Computed values

Task: estimate the DFT (PBEsol) result for a thin film exposing the (110) face of CrCo (about 9 Å thick ({100} on the underlying cubic axes), with W for the outermost Cr).
Answer: theoretical band gap 0.00 eV

Task: estimate the revPBE result for a sheet of Hf2ZrSn3Se12.
Answer: theoretical band gap 0.00 eV

Task: estimate the HSE06 hybrid DFT result for the (100) surface plane of ordered Zr0.5Ti0.5O2 (space group Pmn2_1, no. 31) (5.8 Å film).
Answer: theoretical band gap 5.76 eV
In the lab, bulk Zr0.5Ti0.5O2 (alloy, Pbcn) shows a band gap of 3.65 eV (diffuse reflectance at room temperature).

Q: What does DFT (PBEsol) give for the (110) surface plane of YHg (space group Pm-3m, no. 221) (7.8 Å film)?
A: The theoretical band gap is 0.00 eV.

Q: What does HSE06@PBE give for the (11-20) surface plane of Zn2AsI (space group P3m1, no. 156) (4.2 Å film)?
A: The theoretical band gap is 3.46 eV.

Task: estimate the DFT (PBEsol) result for the (010) surface plane of CdSbS2Br (space group C2/m, no. 12) (7.8 Å film).
Answer: theoretical band gap 1.83 eV

Q: What does HSE06 hybrid DFT give for the (111) surface plane of cubic Ag2O (5.4 Å film)?
A: The theoretical band gap is 1.59 eV.
As measured, bulk Ag2O (Pn-3m) has a band gap of 1.2 eV.

Q: What does HSE06@PBE give for GaBP2 (space group P3m1)?
A: The theoretical band gap is 1.03 eV.

Task: estimate the HSE06 hybrid DFT result for ZnBi2Te4 (space group R-3m) (remark: doubtful: the step to a band edge, which was taken from another method's bands, may not hold here).
Answer: theoretical band gap 0.39 eV

Q: What does DFT (PBE) give for NbVN2 (space group P3m1, no. 156)?
A: The theoretical band gap is 0.00 eV.

Q: What does HSE06@PBE give for Y4O4TeSe (space group Cmmm)?
A: The theoretical band gap is 2.44 eV.

Task: estimate the HSE06@PBE result for ordered Mg0.5Zn0.5GeO3 (space group R3, no. 146).
Answer: theoretical band gap 4.87 eV

Q: What does optB86b-vdW give for PbSiCl6 (space group C2)?
A: The theoretical band gap is 3.27 eV.

Task: estimate the HSE06@PBE result for the (001) surface of monoclinic AlNbO4 (space group C2/m) (18.5 Å film).
Answer: theoretical band gap 5.28 eV

Task: estimate the PBE0@PBE result for the (100) surface plane of InGa2As3 (space group Imm2, no. 44) (8.1 Å film).
Answer: theoretical band gap 2.32 eV

Task: estimate the DFT (PBE) result for the (11-20) surface of CuPt-ordered AlGaAs2 (space group R3m) (10.0 Å film).
Answer: theoretical band gap 0.75 eV

Q: What does HSE06@PBE give for a sheet of Mo2S3Te (space group Cm) (1 layer)?
A: The theoretical band gap is 2.00 eV.

Task: estimate the DFT (PBEsol) result for Pt6SiGe2 (space group P-6, no. 174).
Answer: theoretical band gap 0.00 eV

Q: What does DFT (PBE) give for a 2D sheet of ordered NiPSe2.5S0.5 (remark: not the ground state)?
A: The theoretical band gap is 0.00 eV.

Q: What does DFT (PBE) give for HfTaO4 (space group R-3m, no. 166)?
A: The theoretical band gap is 0.00 eV.

Task: estimate the DFT (PBE) result for the (11-20) surface plane of Pb2CGe (space group R3m, no. 160) (8.2 Å film) (remark: doubtful: the cells may differ in a second way, such as a distortion that only some of them made, so their differences needn't come from the stated change).
Answer: theoretical band gap 0.00 eV

Q: What does HSE06@PBE give for the (010) surface plane of ordered CdS0.25Se0.75 (space group Cm, no. 8) (4.3 Å film)?
A: The theoretical band gap is 2.97 eV.

Q: What does DFT-LDA give for the (111) surface plane of fluorite-type BaCl2 (4.3 Å film)?
A: The theoretical band gap is 4.86 eV.

Q: What does HSE06@PBE give for Ga2Te3 (space group Cc, no. 9)?
A: The theoretical band gap is 1.34 eV.
In experiments on Ga2Te3 (F-43m), the band gap is 1.3 eV.